Compound  Symmetry  Theory  Remark  Result  experiment
tetragonal Ge3 Pd1 Sr1  I4mm  PET-OMAD-S (machine-learned potential)  -  elastic constant C44 32.73 GPa; Poisson's ratio (Hill average) 0.341; longitudinal speed of sound in a polycrystal 4.049 km/s; transverse speed of sound in a polycrystal 1.987 km/s; elastic Debye temperature 244.0 K  Debye temperature = 268 K (polycrystal, calorimetric, low-temperature heat capacity)
La2RhCuGe4  Amm2  vdW-DF2  doubtful: it includes the strain energy of another functional's geometry  energy of formation -0.5 eV per atom  -